Computed values

compound	space group	case	expt.	functional	remark	result
ordered Cd0.2Zn0.8O	R3m, No. 160	-	-	DFT-PBEsol	-	formation energy -1.36 eV/atom
ordered GeS0.5Te0.5	Pm, No. 6	-	-	DFT-PBE	-	calculated band gap 0.19 eV
wurtzite SiGe	P63mc	-	-	DFT-PBE	-	shear modulus (Hill average) 55.78 GPa; Young's modulus (Hill average) 133.7 GPa; energy relative to the Pmma structure 20.19 meV/atom
RuPtNi6Si8	Pm	-	-	DFT-PBEsol	-	mean distance from the Ru site to its 10 nearest neighbours 2.547 Å
α-Zn3P2	P42/nmc	+2% biaxial strain in the (001) plane, other dimensions held	-	DFT-PBEsol	-	energy relative to the unstrained cell 6.524 meV/atom; mean in-plane stress, positive in tension 3.164 GPa
ordered Mg0.75Zn0.25O	P4/mmm, No. 123	-	-	SevenNet-l3i5 (machine-learned potential)	-	formation energy -2.35 eV/atom
CrNiBr6	-	ultrathin sheet	-	DFT-PBE	-	work function 6.18 eV
MgZnCo2F10	C2	-	-	PBE0	-	largest spin moment on one atom 3.131 μB
MoRuN2	P3m1, No. 156	at 15 gigapascals	-	DFT-PBE	-	density of states within about 0.2 eV of the Fermi level 0.652 states/eV per atom
KMgNiO6I	P312, No. 149	-	-	DFT-r2SCAN	-	net magnetic moment 0.20 μB/atom
YGa3	Pm-3m, No. 221	-	-	DFT-PBEsol	-	density of states within about 0.2 eV of the Fermi level 0.439 states/eV per atom; shear modulus (Hill average) 44.69 GPa; Young's modulus (Hill average) 112.2 GPa; elastic constant C11 134.8 GPa; elastic constant C12 47.19 GPa; elastic constant C44 45.29 GPa
AlAsO4	I-4, No. 82	-	-	DFT-r2SCAN	-	calculated band gap 5.37 eV
InAlBi2	R-3m	-	-	DFT-r2SCAN	-	density of states within about 0.2 eV of the Fermi level 0.588 states/eV per atom; mean Fermi velocity 8.257 10⁵ m/s
AlN	F-43m, No. 216	+1.6% biaxial strain parallel to (001)	unstrained AlN (P63mc): volume = 10.43 Å³/atom (diffraction)	DFT-PBE	-	volume 10.8 Å³/atom
Nb6GaSn	Pm-3, No. 200	-	-	DFT-PBE	-	formation energy -0.16 eV/atom
Fe2O3	R-3c, No. 167	-3% biaxial strain parallel to (0001)	-	PET-OMat-S (machine-learned potential)	-	energy relative to the unstrained cell 21.05 meV/atom; mean in-plane stress, positive in tension -10.91 GPa
Ta3VS10	P4mm, No. 99	at 4 gigapascals	-	vdW-DF-cx	doubtful	largest spin moment on one atom 0.239 μB
BaCaHf2O6	P4/mmm, No. 123	fixed BaPbHf2O6 cell	-	DFT-PBE	without LO-TO splitting	highest zone-center phonon frequency 766 cm-1
VFeTiO5	Cm, No. 8	-	-	DFT-r2SCAN	-	net magnetic moment 0.00 μB/atom
Zn3S2Se	P3m1	+3.6% biaxial strain in the (0001) plane	-	DFT-PBEsol	-	static dielectric constant 10.4
Mo2RuCoSi2	Pmmm, No. 47	+2.4% biaxial strain parallel to (001)	-	DFT-PBE	-	longest distance from Si to its first shell of neighbours 2.948 Å; strain normal to the (001) plane -2.333 %
Mg6ZnS7	R-3m, No. 166	-	-	DFT-PBE	-	lattice constant a 3.683 Å; lattice constant c 63.08 Å; density 2.928 g/cm³; mean distance to the nearest neighbour 2.600 Å; shortest distance from Mg to its first shell of neighbours 2.607 Å; longest distance from Mg to its first shell of neighbours 2.616 Å
Pb2TiSnO6	P4/mmm, No. 123	-	-	r2SCANh	-	calculated band gap 2.92 eV
CoPdPAs	Pmm2, No. 25	-	-	MACE-MPA-0 (machine-learned potential)	doubtful: it relaxed to a cell whose proportions differ from the given one's by over 8%	formation energy -0.27 eV/atom
PdCoNi6	R-3m	-	-	DFT-PBEsol	-	formation energy 0.13 eV/atom
CrI3	-	sheet	-	DFT-PBE	-	electron affinity 4.17 eV
In6AlGaSe8	Amm2, No. 38	-	-	MACE-MPA-0 (machine-learned potential)	without LO-TO splitting	highest zone-center phonon frequency 329 cm-1
KYSn2O6	Amm2	-	-	DFT-r2SCAN	-	hole mass (harmonic mean over directions) 1.627 m_e
Co3Cu3Sn2	Amm2, No. 38	-	-	DFT-PBEsol	-	lattice constant a 4.226 Å; lattice constant b 5.339 Å; lattice constant c 9.153 Å; density 9.728 g/cm³; mean distance to the nearest neighbour 2.537 Å; shortest distance from Sn to its first shell of neighbours 2.618 Å
YScGaN3	P3m1, No. 156	fixed YScInN3 cell	-	GW (G₀W₀@PBE)	-	calculated smallest direct gap 2.495 eV
Cd7ZnS4Te4	R3m, No. 160	-	-	PET-OMat-S (machine-learned potential)	without LO-TO splitting	highest zone-center phonon frequency 296 cm-1
W2MoReS8	Cm, No. 8	-	-	PBE+D3(BJ)	-	lattice constant a 24.76 Å; lattice constant b 3.144 Å; lattice constant c 5.454 Å; density 7.268 g/cm³; mean distance to the nearest neighbour 2.396 Å; β of the conventional cell 102.7 °